{"formula": "La4O4TeS", "sg": "Cmmm", "case": "ε_biax = +1.6% in the (100) plane", "xc": "r2SCAN+D4", "remark": "without LO-TO splitting", "top optical phonon [cm-1]": 534}
{"formula": "BS", "sg": "Fmm2", "xc": "DFT-LDA", "remark": "without LO-TO splitting", "top optical phonon [cm-1]": 1023, "lab value": "BS (rhombohedral, gamma-GaS type, R-3m): highest zone-centre phonon 1047 cm⁻¹ (powder, 300 K, Raman spectroscopy)"}
{"formula": "Pt5Ga intermetallic", "sg": "Cmmm", "xc": "r2SCAN meta-GGA", "remark": "without LO-TO splitting", "top optical phonon [cm-1]": 189}
{"formula": "Ti4PdPt3Ge4 (titanium palladium platinum germanide)", "sg": "P-43m", "xc": "HSE06 hybrid DFT", "remark": "without LO-TO splitting", "top optical phonon [cm-1]": 298}
{"formula": "wurtz-stannite ZnAg2SiS4", "xc": "r2SCAN+D3(BJ)", "remark": "without LO-TO splitting", "top optical phonon [cm-1]": 536}
{"formula": "Li2PbGeS4", "sg": "I-42m", "xc": "DFT (PBEsol)", "remark": "without LO-TO splitting", "top optical phonon [cm-1]": 391}
{"formula": "Y3Ga2InN6", "sg": "C2/m", "xc": "DFT (PBEsol)", "remark": "without LO-TO splitting", "top optical phonon [cm-1]": 656}
{"formula": "Ta2Nb5 intermetallic", "sg": "R-3m", "xc": "r2SCAN meta-GGA", "remark": "without LO-TO splitting", "top optical phonon [cm-1]": 201}
{"formula": "GaAl4As5 (gallium aluminum arsenide)", "sg": "I-4", "xc": "MACE-MPA-0 (machine-learned potential)", "remark": "without LO-TO splitting", "top optical phonon [cm-1]": 330}
{"formula": "PbGe5 (lead germanide)", "sg": "P3m1", "xc": "DFT-LDA", "remark": "without LO-TO splitting", "top optical phonon [cm-1]": 275}
{"formula": "RbMgN3O6", "sg": "R3", "xc": "SevenNet-0 (machine-learned potential)", "remark": "without LO-TO splitting", "top optical phonon [cm-1]": 1388}
{"formula": "SrAuAs", "sg": "P-6m2", "case": "on the lattice of SrAuP", "xc": "r2SCAN meta-GGA", "remark": "without LO-TO splitting", "top optical phonon [cm-1]": 201}
{"formula": "In4AsP3", "sg": "Pm-3m", "case": "uniaxial strain ∥ [110]: -1%", "xc": "GFN1-xTB (tight binding)", "remark": "without LO-TO splitting", "top optical phonon [cm-1]": 279}
{"formula": "H5NF2", "sg": "Imm2", "xc": "vdW-DF3-opt1", "remark": "without LO-TO splitting", "top optical phonon [cm-1]": 3324}
{"formula": "YbNi4Cd intermetallic", "sg": "F-43m", "case": "(111)-plane biaxial strain: -3%, cell clamped out of plane", "xc": "SevenNet-0 (machine-learned potential)", "remark": "without LO-TO splitting", "top optical phonon [cm-1]": 314}
{"formula": "CaPtSiGe2", "sg": "I4mm", "case": "ε_biax = -1.2% in the (110) plane", "xc": "HSE06 hybrid DFT", "remark": "without LO-TO splitting", "top optical phonon [cm-1]": 380}
{"formula": "Pb2MgSn2S5 (lead magnesium tin sulfide)", "sg": "R-3m", "xc": "PET-OMat-S (machine-learned potential)", "remark": "without LO-TO splitting", "top optical phonon [cm-1]": 276}
{"formula": "LiCuGa2Se4 (lithium copper gallium selenide)", "sg": "I-42m", "case": "uniaxial strain ∥ [100]: +1%", "xc": "DFT (PBEsol)", "remark": "without LO-TO splitting", "top optical phonon [cm-1]": 387}
{"formula": "Hf2ZnN (hafnium zinc nitride)", "sg": "P63/mmc", "case": "pressure: 6 GPa", "xc": "DFT (PBEsol)", "remark": "without LO-TO splitting", "top optical phonon [cm-1]": 579}
{"formula": "HfTiZrSn intermetallic", "sg": "P4mm", "xc": "PET-OMat-S (machine-learned potential)", "remark": "without LO-TO splitting", "top optical phonon [cm-1]": 203}
{"formula": "Ga2AlN2As", "sg": "P3m1", "case": "pressure: 6 GPa", "xc": "DFT (PBEsol)", "remark": "without LO-TO splitting", "top optical phonon [cm-1]": 705}
{"formula": "AlIn3SbAs3", "sg": "Pm", "xc": "PET-OMat-S (machine-learned potential)", "remark": "without LO-TO splitting", "top optical phonon [cm-1]": 307}
{"formula": "GdCoSi (gadolinium cobalt silicide)", "sg": "P4/nmm", "xc": "SevenNet-0 (machine-learned potential)", "remark": "without LO-TO splitting", "top optical phonon [cm-1]": 346}
{"formula": "Rb2ZnO2 (rubidium zinc oxide)", "sg": "Ibam", "xc": "DFT (PBEsol)", "remark": "without LO-TO splitting", "top optical phonon [cm-1]": 464}
{"formula": "Zr6In2N", "sg": "Fm-3m", "xc": "DFT (PBEsol)", "remark": "without LO-TO splitting", "top optical phonon [cm-1]": 470}
{"formula": "TaIrCo intermetallic", "sg": "P63/mmc", "xc": "DFT (PBEsol)", "remark": "without LO-TO splitting", "top optical phonon [cm-1]": 246}
{"formula": "Sr3Bi2Se6 (strontium bismuth selenide)", "sg": "R-3m", "case": "uniaxial strain ∥ [1-100]: -1.5%, transverse dimensions constant", "xc": "rVV10", "remark": "without LO-TO splitting", "top optical phonon [cm-1]": 195}
{"formula": "MgTiN2 (magnesium titanium nitride)", "sg": "Pmmn", "xc": "DFT (PBEsol)", "remark": "without LO-TO splitting", "top optical phonon [cm-1]": 877}
{"formula": "Al2InGaAsSb3", "sg": "Amm2", "case": "same cell size and shape as Al2InGaPSb3", "xc": "PET-MAD-S 1.6 (machine-learned potential)", "remark": "without LO-TO splitting", "top optical phonon [cm-1]": 335}
{"formula": "HfVPd2Si4 (hafnium vanadium palladium silicide)", "sg": "P4/mmm", "xc": "r2SCAN meta-GGA", "remark": "without LO-TO splitting", "top optical phonon [cm-1]": 351}
{"formula": "Y2AgO2 (yttrium silver oxide)", "sg": "I4/mmm", "xc": "DFT-LDA", "remark": "without LO-TO splitting", "top optical phonon [cm-1]": 550}
{"formula": "Rh2ZnGe", "sg": "P4/mmm", "xc": "PET-MAD-S 1.6 (machine-learned potential)", "remark": "without LO-TO splitting", "top optical phonon [cm-1]": 232}